Calculated properties

1. ordered Sc0.8Al0.2N in Immm, #71: r2SCAN+rVV10 (remark: doubtful) electron effective mass 0.29 electron masses
2. demicheleite-(I) (BiSI) in Pnma: PBE+D3(BJ) volume 29.9 Å³ per atom; vs experiment: volume = 29.62 Å³/atom (diffraction)
3. wurtzite magnesium telluride, ε_biax = -1% in the (0001) plane: r2SCAN electron effective mass 0.20 electron masses
4. Ag4CuNiSn2 in Pm: PET-OMat-S (machine-learned potential) (remark: without LO-TO splitting) highest zone-center phonon 173 cm⁻¹
5. CoInNb2S2 in Pm, #6: PET-OMat-S (machine-learned potential) formation energy -0.44 eV per atom
6. beta-yttrium pyrosilicate, [001] axis strained uniaxially by +0.5%: PBE volume 13.4 Å³ per atom; vs experiment: unstrained Y2Si2O7 (C2/m): volume = 12.91 Å³/atom (100 K, diffraction)
7. SSeW in P-6m2, #187, ε_biax = -2.4% in the (0001) plane: GFN1-xTB (tight binding) energy relative to the unstrained cell 14.96 meV/atom, mean in-plane stress, positive in tension -5.826 GPa
8. MnP-type PtGe in Pnma: TPSS (remark: doubtful: it includes the strain energy of another functional's geometry) formation energy -0.47 eV per atom; vs experiment: formation enthalpy = -91 kJ/mol (by direct synthesis calorimetry)
9. InAlO3 in P63/mmc, +0.5% uniaxial strain along [0001]: PBEsol mean transverse strain -0.152 %
10. AsIn3Sb2 in C222, #21: PBE volume 34.1 Å³ per atom
11. LaTe2I2, sheet, on the lattice of HfTe2I2: r2SCAN electron affinity 5.04 eV
12. N2VW in Imm2, #44, ε_biax = -1% in the (010) plane: PBEsol lattice constant a 2.774 Å, lattice constant b 5.498 Å, lattice constant c 4.784 Å, density 11.96 g/cm³, mean distance to the nearest neighbour 2.103 Å, shortest distance from N to its first shell of neighbours 2.101 Å
13. Al6CuPt2Ti3 in Imm2, #44: EAM (force field) lowest optical phonon at the zone centre (negative if imaginary) 52.60 cm⁻¹
14. Ge4SSeTe2 in Pm, -1.5% biaxial strain in the (010) plane: HSE06 calculated band gap 0.32 eV
15. GaAl2As3 in I-4m2, +1% biaxial strain in the (001) plane: PBEsol calculated band gap 0.92 eV
16. Al3AsP3Sb in Pmm2, #25: PBE volume 23.9 Å³ per atom
17. tetragonal BTO in P4mm, #99, +2% axial strain along [100] at fixed cross-section: rigid-ion Morse (force field) (remark: doubtful) lowest optical phonon at the zone centre (negative if imaginary) 185.2 cm⁻¹
18. Al3N8Sc3Y2 in Cm, #8: r2SCAN lattice constant a 9.935 Å, lattice constant b 4.529 Å, lattice constant c 9.354 Å, density 4.578 g/cm³, mean distance to the nearest neighbour 2.066 Å, β of the conventional cell 119.4 °
19. ordered In0.5Ga0.5S, two-dimensional crystal, biaxially strained in plane by +3%: PBEsol energy relative to the unstrained cell 13.49 meV/atom, mean in-plane stress, positive in tension 2.442 N/m
20. MnFePtCo5 in Pmmm, -1.2% uniaxial strain along [001]: BLYP density of states within about 0.2 eV of the Fermi level 1.505 states/eV per atom, spin polarisation near the Fermi level -3.52 %, largest spin moment on one atom 2.498 μB
21. As3In5N2 in C2, #5: PET-OMat-S+D3(BJ) (machine-learned potential) formation energy -0.04 eV per atom
22. Pb3S2Se in P-3m1, #164: PBE lowest optical phonon at the zone centre (negative if imaginary) 31.77 cm⁻¹
23. GeCP2H5I3 in Amm2, #38: PBE electron effective mass 0.50 electron masses
24. wurtzite-stannite CZTS: PET-OMat-S+D3(BJ) (machine-learned potential) energy relative to the I-4 structure 7.05 meV/atom